Crystal, Symmetry, System, experimental value, Theory, Remark, Result
cubic TaKO3, Pm-3m, -, -, GGA-PBEsol, doubtful: two programs disagree under PBEsol, lowest optical phonon at the zone centre (negative if imaginary) 80.35 cm⁻¹
Pd5Hg, C2/m, -, -, GGA-PBEsol, -, volume 15 Å³ per atom
monoclinic MnNbTe4, P2/m, -, -, rVV10, without LO-TO splitting, top optical phonon 213 cm⁻¹
hexagonal Ba3Si5, P-62m, -, -, DFT-LDA, -, density of states within about 0.2 eV of the Fermi level 0.357 states/eV per atom
triclinic GaAlZnSe2STe, P1, -, -, PET-MAD-S 1.6 (machine-learned potential), -, volume 25 Å³ per atom
tetragonal SnBaN2, I-42d, -, -, DFT-LDA, -, theoretical smallest direct gap 1.657 eV
tetragonal Ni2Zr2GeSi, P4mm, -, -, HSE06 hybrid DFT, -, theoretical band gap 0.0 eV
tetragonal Rh2TaZr, P4/mmm, -, -, optB88-vdW, -, volume 17 Å³ per atom
rhombohedral LiLaO2, R-3m, -, -, r2SCAN meta-GGA, without LO-TO splitting, top optical phonon 782 cm⁻¹
CaAg2Sn, P4/mmm, -, -, r2SCAN+SOC, -, density of states within about 0.2 eV of the Fermi level 0.406 states/eV per atom
rhombohedral HfZnO3, R3c, same cell size and shape as ZnTiO3, -, GGA-PBEsol, -, theoretical smallest direct gap 4.123 eV
β-Zn2P2O7, C2/m, -, "Zn2P2O7 (C2/c): volume 11.02 Å³/atom (350 K, diffraction)", HISS, -, volume 11 Å³ per atom
trigonal Sc2C, P-3m1, -, -, DFT-LDA, -, lowest optical phonon at the zone centre (negative if imaginary) 216.7 cm⁻¹
trigonal LiCsTeCl6, P312, -, -, GGA-PBEsol, -, mean electronic relative permittivity 3.080; long-wavelength refractive index (mean over directions) 1.755; birefringence (extraordinary less ordinary index) -0.128
hexagonal Al2ZnB6, P6/mmm, -, -, GGA-PBEsol, -, energy of formation 0.0 eV per atom
chalcopyrite InCuS2, I-42d, (001)-plane biaxial strain: +3%, unstrained InCuS2 (I-42d): volume 21.20 Å³/atom (diffraction), SOGGA, -, volume 21 Å³ per atom
rhombohedral SrLi2Na2P2, R-3m, -, -, PET-OMAD-S (machine-learned potential), -, shear modulus (Hill average) 27.69 GPa; Young's modulus (Hill average) 65.66 GPa; elastic constant C11 83.17 GPa; elastic constant C12 16.16 GPa; elastic constant C13 17.88 GPa; elastic constant C33 50.49 GPa
hexagonal Sc2N, P6_3mc, "+3.6% biaxial strain in (11-20), no Poisson relaxation", -, HSE06 hybrid DFT, without LO-TO splitting, top optical phonon 440 cm⁻¹
Zr3Ti6CN2, C2/m, +2.4% biaxial strain in the (001) plane, -, DFT-LDA, -, volume 15 Å³ per atom
geikielite (TiMgO3), R-3, (11-20)-plane biaxial strain: +2%, "unstrained TiMgO3 (geikielite (hexagonal), R-3): refractive index 2.19 (mean index)", HSE06+BSE, -, binding energy of the lowest direct exciton 0.914 eV; energy of the lowest bright exciton 4.296 eV; refractive index at 589 nm with excitons 2.225
Ba3SrPt4Ni4, Pmm2, -, -, vdW-DF2, -, volume 22 Å³ per atom
tetragonal Si2CGe, P-4m2, "ε = -1.5% along [100], all other strain components zero", -, r2SCAN meta-GGA, -, "density of states within about 0.2 eV of the Fermi level 0.054 states/eV per atom; energy relative to the unstrained cell 2.796 meV/atom; uniaxial stress, positive in tension -3.779 GPa"
orthorhombic Hf2N2Se, Immm, -, -, PET-MAD-S 1.6 (machine-learned potential), -, volume 18 Å³ per atom
orthorhombic InSc3N4, Pmmm, (010)-plane biaxial strain: +2.4%, -, PBEsol on HSE06 bands+SOC, -, "electron mobility at 300 K (mean over directions) 262.4 cm²/(V s); electron mobility at 300 K (in the strained plane, on average) 349.0 cm²/(V s); electron mobility at 300 K (normal to the strained plane) 89.42 cm²/(V s); hole mobility at 300 K (mean over directions) 131.6 cm²/(V s); hole mobility at 300 K (in the strained plane, on average) 98.12 cm²/(V s); hole mobility at 300 K (normal to the strained plane) 198.4 cm²/(V s)"
NbW2Mo9, Immm, +1.5% biaxial strain in the (010) plane, -, r2SCAN meta-GGA, -, lattice constant a 4.545 Å; lattice constant b 8.829 Å; lattice constant c 9.640 Å; density 11.37 g/cm³; mean distance to the nearest neighbour 2.711 Å; shortest distance from W to its first shell of neighbours 2.721 Å
cubic GaCuPdIr, F-43m, "+2% biaxial strain in (001), no Poisson relaxation", -, r2SCAN meta-GGA, -, lowest optical phonon at the zone centre (negative if imaginary) 127.7 cm⁻¹
hexagonal AlPt3, P-6m2, -, -, HSE06 hybrid DFT, -, density of states within about 0.2 eV of the Fermi level 0.336 states/eV per atom
tetragonal GaIn5Sb6, P-4m2, -, -, r2SCAN meta-GGA, -, volume 34 Å³ per atom
tetragonal Pd7V, I4/mmm, +1% axial strain in the [110] direction, -, GFN1-xTB (tight binding), -, lowest optical phonon at the zone centre (negative if imaginary) 85.41 cm⁻¹
tetragonal SrBaNa2Sb2, P-4m2, -, -, r2SCAN+D3(BJ), -, theoretical smallest direct gap 1.786 eV
CdI2-type SiS2, P-3m1, +1% axial strain in the [11-20] direction, unstrained SiS2 (I-42d): volume 21.34 Å³/atom (diffraction), PET-OMat-S+D3(BJ) (machine-learned potential), -, volume 18 Å³ per atom
Rb2HfCl6, P-3m1, -, -, PET-OMat-S (machine-learned potential), -, lowest optical phonon at the zone centre (negative if imaginary) 17.34 cm⁻¹